compound; symmetry; case; measured; method; average volume per atom [A^3/atom]
Gd2ONF; P-3m1; -; -; r2SCAN; 14.6
Be2Ti5O12; P2/m; -; -; r2SCAN+U; 10.0
MgGa2Te4; I-4; -; -; r2SCAN+rVV10; 31.9
Ag2HgSiPo4; I-4; -; -; r2SCAN+rVV10; 34.3
LaCdAlO4; I4mm; -; -; r2SCAN; 12.0
CoAsS3; Pnma; -; -; r2SCAN+rVV10; 17.3
half-Heusler LiAlSi; -; -; volume 17.38 Å³/atom (diffraction); r2SCAN; 17.3
Ni3I2O12; P2; -; -; r2SCAN; 11.1
ScIr3B; Pm-3m; -; volume 12.79 Å³/atom (diffraction); r2SCAN; 14.0
Ag2CdSe2; P-3m1; -; -; r2SCAN+rVV10; 21.7
Li2FeAuAs2; P-4m2; -; -; r2SCAN; 17.3
RaBr2; P-62m; -; -; r2SCAN+rVV10; 35.8
Na3VCl6; P21/c; -; -; r2SCAN+rVV10; 21.9
KV3Sb5; P6/mmm; nonmagnetic calculation; -; r2SCAN; 26.4
PN3S2Cl4; P21/m; -; -; r2SCAN+D4; 21.1
MnPdTe4; C2/m; -; -; r2SCAN+rVV10; 25.4